Computed values

With PBE0, we obtain for TiOBr (titanium oxybromide) (Pmmn) (on the r2SCAN+U+rVV10 structure) a calculated E_g^dir of 3.11 eV. In the lab, TiOBr (Pmmn) shows a band gap of 2.0 eV (single crystal, transmittance edge). With rVV10, we obtain for Lu (lutetium) (P6₃/mmc) a spin moment of lutetium of 0.00 Bohr magnetons. With vdW-DF2, we obtain for orthorhombic ZnSb (Pbca) a volume of 29.8 Å³/atom. As measured, it has a volume of 24.41 Å³/atom (diffraction). Calculations on hexagonal indium nitride with r2SCAN+D4 yield a volume of 15.5 Å³/atom. In experiments on it, the volume is 15.39 Å³/atom (diffraction). Calculations on MgTe₂O₅ (Pbcn) with HSE06+D3 yield a calculated E_g^dir of 3.32 eV. With BEEF-vdW, we obtain for γ-Ni₃₁Si₁₂ a spin moment of nickel of 0.00 Bohr magnetons. Calculations on Cs₂ZnGe₃Se₈ (P2₁2₁2₁) with r2SCANh yield an E_form of -0.80 eV atom⁻¹. With r2SCANh, we obtain for rutile SnO2 (P42/mnm) a shear modulus of a randomly oriented polycrystal of 103 GPa, a polycrystalline Young's modulus E of 266 GPa, an effective isotropic Poisson ratio of 0.297, a stiffness matrix element C11 of 267 GPa, a stiffness matrix element C12 of 184 GPa and a stiffness matrix element C13 of 160 GPa. When it is measured, the shear modulus is 101 GPa (single crystal, Voigt-Reuss-Hill average of ultrasonic elastic constants), the Young's modulus is 263 GPa (298 K), the Poisson's ratio is 0.29 (single crystal, Voigt-Reuss-Hill average of ultrasonic elastic constants), the C11 is 261.7 GPa (single crystal), the C12 is 177.2 GPa (cassiterite (rutile structure), 298 K) and the C13 is 155.5 GPa (single crystal). With revPBE+D3, we obtain for tetragonal tungsten disilicide a volume of 13.0 Å³/atom. Experiment gives it a volume of 13.48 Å³/atom (diffraction). Calculations on β-brass (CuZn) (Pm-3m) with HSE06 yield a cell parameter a of 2.962 Å. Measurements on it find a = 2.94 Å (β', B2, phase below 450 °C). With rVV10, we obtain for FeOCl (iron oxychloride) (Pmmn) a volume of 16.2 Å³/atom. Experiment gives it a volume of 16.47 Å³/atom (diffraction). With PET-OMat (a learned potential that was trained on PBE), at its own relaxed structure and not DFT's, we obtain for δ-hafnium nitride a volume of 11.7 Å³/atom. In the lab, it shows a volume of 11.53 Å³/atom (diffraction). Calculations on Li2PbGeS4 (I-42m) with optB86b-vdW yield a cell parameter a of 6.526 Å and a lattice parameter c of 7.796 Å. Experiment gives it a = 6.522, c = 7.76 Å. Calculations on half-Heusler LaPdBi with AM05 yield a stiffness matrix element C33 of 139 GPa, a stiffness matrix element C44 of 31.1 GPa and a stiffness matrix element C66 of 31.1 GPa. With RPBE, we obtain for KNbO₃ (potassium niobate) (Pm3̄m) a stiffness matrix element C33 of 350 GPa, a stiffness matrix element C44 of 91.9 GPa and a stiffness matrix element C66 of 91.9 GPa. Experiment gives it a C44 of 90 GPa (cubic, high-temperature cubic phase). Calculations on monoclinic molybdenum dioxide (P2₁/c) with PBE+D3 yield a volume of 11.0 Å³/atom. In the lab, it shows a volume of 10.83 Å³/atom (diffraction).